PBE0 predicts that CdI2-type cobalt bromide (on the r2SCAN+U+rVV10 structure) has a calculated minimum direct energy gap of 4.29 eV. Experiment gives CoBr2 (P-3m1) a band gap of 3.0 eV (film, 1 layer, scanning tunnelling spectroscopy). r2SCANh predicts that IrO2 (P42/mnm) has a ΔHf of -0.92 eV per atom. In experiments on it, the formation enthalpy is -241.5 kJ/mol (298 K). revPBE+D3 gives orthorhombic barium bromide (Pnma) a lattice constant a of 8.233 angstrom, a unit-cell parameter b of 4.969 angstrom and a cell length c of 9.926 angstrom. When it is measured, a = 8.276, b = 4.956, c = 9.919 Å (diffraction, on the paper's own axes). HSE06+D3 predicts that manganese metasilicate (MnSiO3) (P2_1/c) (remark: D3 may have made this false; near a switch in D3) has a B0 of 98 GPa. Measurements on it find a bulk modulus of 102 GPa (clinopyroxene P21/c). hybrid DFT (HSE06) predicts that Ba3Zr2S7 (P4_2/mnm) has a cell volume per atom of 26.6 Å³/atom. When Ba3Zr2S7 (P42/mnm) is measured, the volume is 26.32 Å³/atom (153 K, diffraction). revPBE+D3 gives CsGdCdSe3 (Cmcm) a ΔHf of -1.35 eV per atom. HSE06+D3 predicts that orthorhombic LaInO3 (Pnma) has a lattice constant a of 5.898 angstrom, a unit-cell parameter b of 8.155 angstrom and a cell length c of 5.672 angstrom. Experiment gives it a = 5.722 Å (orthorhombic perovskite, a, setting, on the paper's own axes). DFT (r2SCAN) gives lanthanum nickel carbide (LaNiC2) (Amm2) a cell volume per atom of 13.9 Å³/atom. PBE0 predicts that KInSe2 (C2/c) has a lattice constant a of 11.566 angstrom, a unit-cell parameter b of 11.576 angstrom, a cell length c of 15.781 angstrom and a unit-cell angle β of 99.68 °. optB86b-vdW predicts that spinel ZnGa2O4 (Fd-3m) (remark: without LO-TO splitting) has a highest optical phonon frequency at Γ of 676 cm-1. In experiments on it, the highest zone-centre phonon is 714 cm⁻¹ (Raman). r2SCAN0 predicts that L12 TiRh3 has a ΘD of 543 K. Experiment gives it a Debye temperature of 526 K (calorimetric). r2SCAN+rVV10 gives Sm2Mn3Sb4S12 (C2/m) a ΔHf of -1.05 eV per atom. r2SCAN+D4 gives dicopper tin trisulfide (Cu2SnS3) (Cc) a ΔHf of -0.42 eV per atom. As measured, it has a formation enthalpy of -263.8 kJ/mol (powder, measured enthalpy of 2CuS + SnS reaction). DFT (r2SCAN) predicts that lanthanum rhodate (LaRhO3) (Pnma) has a lattice constant a of 5.751 angstrom, a unit-cell parameter b of 7.904 angstrom and a cell length c of 5.516 angstrom. Experimentally, it has a = 3.94 Å (perovskite, only a listed, on the paper's own axes). DFT (r2SCAN) gives Fe2Mo3O8 (P6_3mc) a lattice constant a of 5.772 angstrom and a cell length c of 9.926 angstrom. Experiment gives it a = 5.773, c = 10.054 Å (diffraction). hybrid DFT (HSE06) gives tetragonal CsPb2Br5 (I4/mcm) an elastic constant C33 of 12.5 GPa, an elastic constant C44 of 6.3 GPa and an elastic constant C66 of 13.5 GPa. hybrid DFT (HSE06) gives eskolaite (chromium(III) oxide) an isotropic shear modulus of 126 GPa, an effective isotropic Young modulus Y of 323 GPa, a Poisson's ratio of a randomly oriented polycrystal of 0.275, an elastic constant C11 of 385 GPa, an elastic constant C12 of 156 GPa and an elastic constant C13 of 175 GPa. In the lab, it shows a shear modulus of 129 GPa, a Young's modulus of 276 GPa (possibly elevated), a Poisson's ratio of 0.276 (α-Al2O3 type (trigonal), single crystal, 293 K, Hill average, ultrasonic pulse), a C11 of 374 GPa (single crystal), a C12 of 148 GPa (eskolaite, 298 K) and a C13 of 175 GPa (eskolaite, 298 K). r2SCAN+rVV10 predicts that Ag2Nb(S2)(P2S6) (Pnma) has a ΔHf of -0.49 eV per atom. r2SCAN+D4 gives BaEu2ZnO5 (Pnma) a ΔHf of -2.81 eV per atom. optB86b-vdW predicts that CaZn2P2 (P-3m1) has a cell volume per atom of 18.9 Å³/atom. As measured, CaZn2P2 (P-3m1) has a volume of 19.31 Å³/atom (diffraction). B3LYP predicts that Cs2HgSn3S8 (P2_12_12_1) (remark: it relaxed far from the starting structure) has a calculated minimum direct energy gap of 3.10 eV. In experiments on it, the band gap is 2.72 eV (orthorhombic). revTPSS predicts that chromium(II) orthosilicate (Cr2SiO4) (Fddd) (remark: in its own antiferromagnetic order) has a magnetic moment per atom of 0.00 μB/atom. hybrid DFT (HSE06) predicts that SrSn2Se4 (Fdd2) (remark: it relaxed far from the starting structure) has a lattice constant a of 21.399 angstrom, a unit-cell parameter b of 21.271 angstrom and a cell length c of 15.488 angstrom. In the lab, it shows a = 21.892, b = 21.893, c = 13.547 Å (293 K, diffraction, on the paper's own axes). DFT (r2SCAN) gives Cr2AlC MAX phase (P63/mmc) an isotropic shear modulus of 134 GPa, an effective isotropic Young modulus Y of 317 GPa, a Poisson's ratio of a randomly oriented polycrystal of 0.183, an elastic constant C11 of 347 GPa, an elastic constant C12 of 64.6 GPa and an elastic constant C13 of 82.9 GPa. In the lab, Cr2AlC (P63/mmc) shows a shear modulus of 121 GPa (ceramic), a Young's modulus of 282 GPa (polycrystal, parallel to compaction direction, sample density 4.94 g/cm3) and a Poisson's ratio of 0.2.